| compound | space group | experiment | method | calculated band gap [eV] |
|---|---|---|---|---|
| Cu16Cd8Si7CSe24S8 | Cm, no. 8 | - | r²SCANh | 1.46 |
| GaAl3O6 | P-1, no. 2 | GaAl3O6 (alloy, R-3c): band gap 7.88 eV (film, XPS energy-loss onset) | DD-r²SCANH with spin-orbit coupling | 7.65 |
| AgCdGaSe3 | I-42d, no. 122 | - | HSE06 | 1.26 |
| Sr3Zn4Ge4 | Immm, no. 71 | - | r²SCAN+rVV10 | 0.00 |